Computed values

With PBEsol, we obtain for Zn4P2BrCl [I-4] an atomic volume of 22.2 Å^3/atom. With MACE-MPA-0 (machine-learned potential), we obtain for Mn2CuIn3 [P4/mmm] an atomic volume of 17.8 Å^3/atom. With r2SCAN, we obtain for Sc5GaTe4 [I4/m] (at 0.5 gigapascals) an atomic volume of 24.7 Å^3/atom. With SCAN+rVV10, we obtain for ScSn2TaO6 [Fm-3m] an atomic volume of 13.2 Å^3/atom. With r2SCAN+D3(BJ), we obtain for C2N2S [Pbca] an atomic volume of 16.9 Å^3/atom. Experimentally, it has a volume of 18.88 Å³/atom (diffraction). Calculations on Ba5Bi2O2 [P4/mmm] with SCAN yield an atomic volume of 34.2 Å^3/atom. With r2SCAN, we obtain for Cu2HgZrS2Te2 [C2] (-1.5% uniaxial deformation along [001]) an atomic volume of 25.4 Å^3/atom. Calculations on Ag (ε_biax = +0.75% in the (111) plane) with r2SCAN (remark: doubtful: the k-mesh, or the interpolation on it, may be too coarse) yield an atomic volume of 17.4 Å^3/atom. Experimentally, unstrained Ag (Fm-3m) has a volume of 17.05 Å³/atom (293 K, diffraction). Calculations on Nb3Ru5Ir4 [Pmmm] with PBEsol yield an atomic volume of 14.4 Å^3/atom. With PET-OMat-S (machine-learned potential), we obtain for Cs2MnF5 [P4/mmm] (ε_biax = +1% in the (001) plane) (remark: not the ground state) an atomic volume of 23.3 Å^3/atom. With PBEsol, we obtain for NiAu8 [I4/mmm] (-1% uniaxial deformation along [100]) an atomic volume of 16.3 Å^3/atom. Calculations on TiSn2Pt2Se10 [C2/m] (at 6 gigapascals) with r2SCAN+D3(BJ) yield an atomic volume of 21.0 Å^3/atom.